1. tetragonal BaIn6Sn2 (P4/mmm): AM05 (remark: doubtful) density of states within about 0.2 eV of the Fermi level 0.660 states/eV per atom
2. rhombohedral MgCoNi3O8 (R-3m), +1.5% biaxial strain in the (11-20) plane: DFT (r2SCAN) lattice constant a 5.623 Å, lattice constant c 14.74 Å, density 4.832 g/cm³, mean distance to the nearest neighbour 1.898 Å, shortest distance from Mg to its first shell of neighbours 2.144 Å, longest distance from Mg to its first shell of neighbours 2.168 Å
3. ZrGeO4 (I41/a): GLLB-SC (remark: doubtful) hole mass (harmonic mean over directions) 1.647 m_e
4. triclinic MnWCr10 (P-1): DFT-PBEsol volume 11.5 Å³ per atom
5. PbSb2O6 (P-31m), at 7.5 GPa: WC volume 14.0 Å³ per atom; vs expt.: PbSb2O6 (P-31m) at ambient pressure: volume = 14.54 Å³/atom (diffraction)
6. monoclinic La2TaNbO8 (P2): DFT-PBEsol hole mass (harmonic mean over directions) 1.870 m_e
7. BAl3N3Sb (P3m1): RPA@r2SCAN formation energy -0.72 eV per atom
8. orthorhombic PtPdNiGa (Pmmm): DFT-PBEsol formation energy -0.43 eV per atom
9. orthorhombic Fe2PtPd3Rh2 (Pmmm): PET-OMat-S (machine-learned potential) shear modulus (Hill average) 80.37 GPa, Young's modulus (Hill average) 204.0 GPa, Poisson's ratio (Hill average) 0.269, longitudinal speed of sound in a polycrystal 4.599 km/s, transverse speed of sound in a polycrystal 2.586 km/s, elastic Debye temperature 352.4 K
10. Sc4Si3GeO14 (R-3m): DFT-PBEsol median energy of the optical transitions 8.569 eV
11. triclinic As2S3 (P-1), +2% biaxial strain in the (001) plane: rev-vdW-DF2 volume 25.0 Å³ per atom; vs expt.: unstrained As2S3 (P-1): volume = 24.42 Å³/atom (diffraction)
12. monoclinic Ba3Ca3CdAu4 (Cm): DFT (r2SCAN) formation energy -0.64 eV per atom
13. monoclinic H4CrO2Cl2 (C2/m), spins 120° spiral: hybrid DFT (HSE06) calculated band gap 3.93 eV
14. rhombohedral ScCo2TaO6 (R3): hybrid DFT (HSE06) (remark: doubtful: the cells may be in different spin or electronic states, so their differences needn't come from the stated change) electron effective mass 1.96 electron masses
15. tetragonal Ba6SiGeO2 (P4/mmm): DFT-PBEsol density 5.347 g/cm³, mean distance to the nearest neighbour 2.866 Å, lattice constant a 5.296 Å, lattice constant c 10.59 Å, mean distance from the Ba site to its 2 nearest neighbours 2.648 Å
16. tetragonal Pu3Ge (P4mm): HSE12s magnetic moment 0.00 μB per atom
17. HfAg3 (Pm-3m), on the lattice of VAg3: DFT-PBEsol density of states within about 0.2 eV of the Fermi level 1.152 states/eV per atom, mean Fermi velocity 3.206 10⁵ m/s
18. TiTaNiAl5 (P2): DFT-PBEsol formation energy -0.31 eV per atom
19. 1T-TaTe2 (P-3m1): r2SCAN+rVV10 volume 27.5 Å³ per atom; vs expt.: TaTe2 (C2/m): volume = 26.32 Å³/atom (diffraction)
20. tetragonal Zr3Co2Cu (P4/mmm), +1% biaxial strain in the (001) plane: MACE-MPA-0 (machine-learned potential) volume 16.8 Å³ per atom
21. MnP-type NiSi (Pnma), +1.8% shear strain between [001] and [100]: hybrid DFT (HSE06) calculated band gap 0.00 eV; vs expt.: unstrained NiSi (Pnma): band gap = 0 eV (metallic, no gap)
22. hexagonal NbW4CrN6 (P-6m2), spins ferromagnetic: DFT (LDA) magnetic moment 0.14 μB per atom
23. MgHgS2 (Cm), -2% biaxial strain in the (001) plane: r2SCANh calculated smallest direct gap 2.061 eV
24. triclinic C15H26O3S (P1), at 0.5 GPa: MGGAC hole mass (harmonic mean over directions) 4.341 m_e